First-principles data

- rhombohedral CrB$_3$ (R$\bar{3}$m): DFT-r2SCAN volumetric mass density 4.437 g cm⁻³, ⟨d$_{NN}$⟩ 1.827 Å, cell parameter a 5.128 Å, c lattice constant 8.325 Å, mean Cr-site bond distance (CN = 12) 2.202 Å
- trigonal Ag$_2$LaSrSb$_2$ (P$\bar{3}$m1): optPBE-vdW formation energy per atom -0.8 eV/atom
- tetragonal W$_2$SO$_5$ (P4mm), +1% biaxial strain in the (110) plane: AM05 calculated E$_g$ (direct) 0.590 eV
- cubic IrRbNaKH$_6$ (F$\bar{4}$3m): DFT-r2SCAN conduction-band effective mass 0.46 m_e
- Al3VO4Cl4 (Fmm2): rVV10 (remark: without LO-TO splitting) highest phonon wavenumber at q = 0 (without LO–TO splitting) 739 cm^-1
- monoclinic GaAlW$_2$S$_8$ (Cm): HSE12s enthalpy of mixing ΔH$_{mix}$ from the C2/m end members WAlS$_4$ and WGaS$_4$ 0.211 meV per atom
- rhombohedral MoVF$_6$ (R$\bar{3}$): DFT-PBEsol lowest q = 0 optical phonon frequency ν$_{opt}$ (minus sign if imaginary) 106.5 cm^-1
- rhombohedral Al$_3$In$_2$N$_5$ (R3m), +1% biaxial strain in the (0001) plane: SevenNet-0+D3(BJ) (machine-learned potential) strain energy E$_s$ 2.793 meV per atom, average in-plane stress (σ$_{xx}$ + σ$_{yy}$)/2 (tensile > 0) 3.529 GPa
- cubic BiSrK (F$\bar{4}$3m): DFT-PBEsol Poisson's ratio (Voigt–Reuss–Hill average) 0.279, polycrystalline longitudinal sound velocity 2.849 km/s, isotropic aggregate V$_S$ 1.578 km/s, Debye temperature (elastic) 148.7 K
- rhombohedral HfBi$_2$CaO$_6$ (R3): MS-B86bl volume per atom 15 A^3/atom
- rhombohedral Al$_2$PtBa (R$\bar{3}$m): PET-OMat-S (machine-learned potential) G$_{VRH}$ 27.56 GPa, modulus of elasticity (Hill average) 71.19 GPa, second-order elastic constant C$_{11}$ 134.5 GPa, second-order elastic constant C$_{12}$ 47.44 GPa, second-order elastic constant C$_{13}$ 24.87 GPa, second-order elastic constant C$_{33}$ 76.36 GPa
- orthorhombic NiNb$_5$ (Cmmm), -2% biaxial strain in the (001) plane: DFT-PBEsol (remark: without LO-TO splitting) highest phonon wavenumber at q = 0 (without LO–TO splitting) 256 cm^-1
- tetragonal SnCd$_3$Se$_4$ (I$\bar{4}$2m), +1% uniaxial strain along [100]: DFT-r2SCAN calculated band gap E$_g$ 1.2 eV
- trigonal Pb$_2$Mg$_2$SSe$_3$ (P3m1): DFT-HSE06 (remark: without LO-TO splitting) highest phonon wavenumber at q = 0 (without LO–TO splitting) 317 cm^-1
- monoclinic VTiS$_4$ (P2/m), on the lattice of HfVS4: rVV10 magnetic moment 0.2 Bohr magnetons per atom
- MgSr2Zn (Fm-3m): WC (remark: without LO-TO splitting) highest phonon wavenumber at q = 0 (without LO–TO splitting) 187 cm^-1
- monoclinic LiNa$_3$Cs$_2$As$_2$ (Pm): CAM-B3LYP calculated band gap E$_g$ 3.2 eV
- orthorhombic PbCuSeTe (Pmc2$_1$), on the lattice of SnPbSeTe: DFT-HSE06 N(E) within ~0.4 eV of E$_F$ 0.659 states/eV per atom
- wolframite nickel(II) tungstate, +1.5% biaxial strain in the (100) plane: DFT-HSE06 (remark: not the ground state) magnetic moment 0.3 Bohr magnetons per atom
- rhombohedral ZnMg$_4$Se$_5$ (R3m), -1.5% uniaxial strain along [1-100]: DFT-PBEsol strain energy E$_s$ 0.849 meV per atom, uniaxial stress (tension positive) -0.707 GPa
- orthorhombic Sb$_2$Te$_2$Se (Immm): DFT-HSE06 calculated band gap E$_g$ 0.0 eV [measured: Sb2Te2Se (R-3m): band gap 0.34 eV (296 K, optical transmission)]
- rhombohedral GaIn$_3$ScN$_5$ (R3m): HISS Debye temperature (elastic) 450.9 K
- rock-salt calcium monoselenide (Fm$\bar{3}$m): DFT-PBEsol volume per atom 25 A^3/atom
- trigonal AlIn$_3$N$_3$As (P3m1): rMS-RPBEl N(E) within ~0.2 eV of E$_F$ 0.072 states/eV per atom